DFT results

Compound; Symmetry; Case; Functional; V/N [Å^3/atom]; experiment
CoP3 skutterudite; -; -; r²SCANh; 14; volume 14.33 Å³/atom (diffraction)
barium tantalum oxide (BaTa2O6); P-31m, no. 162; -; r²SCANh; 16; -
HfO2; P42/nmc; -; r²SCAN; 11; HfO2 (P21/c): volume 11.53 Å³/atom (diffraction)
SrNb2O6; Pbcn; -; r²SCAN; 13; SrNb2O6 (P21/c): volume 13.18 Å³/atom (diffraction)
bismuth indium sulfide (BiInS2); P21/m, no. 11; -; HSE06; 26; -
titanium tantalum carbide (Ti3Ta2C4); C2/m, no. 12; -; r²SCAN; 12; -
ordered Ba0.5Ca0.5TiO3; Amm2, no. 38; -; HSE06; 13; -
gadolinium aluminum oxide (Gd3AlO6); Cmc21, no. 36; -; r²SCAN; 14; -
Y-Mg-Zn compound Y3MgZn4; P4/mmm, no. 123; -; r²SCAN; 21; -
ordered Mg0.875Cd0.125VO2; P-1, no. 2; -; HSE06; 10; -
InSbSe; Pnma, no. 62; -; vdW-DF3-opt2; 30; -
thenardite (Na2SO4); -; spin polarization neglected; r²SCAN+U; 12; Na2SO4 (Fddd): volume 12.67 Å³/atom (diffraction)
yttrium nickel silicide (YNi4Si); Cmmm, no. 65; -; r²SCAN; 13; -
niobium copper antimonide (Nb2Cu3Sb4); P63/mmc, no. 194; -; r²SCAN; 21; -
Sr-Ag-Cd compound Sr2AgCd; Amm2, no. 38; -; r²SCAN; 34; -
Ti-Au compound Ti2Au; I4/mmm, no. 139; -; r²SCAN; 17; -